rhombohedral Bi in R-3m
functional: PET-OMat-S (machine-learned potential)
atomic volume: 36.7 Å^3/atom
measured: volume = 35.07 Å³/atom (78 K, diffraction)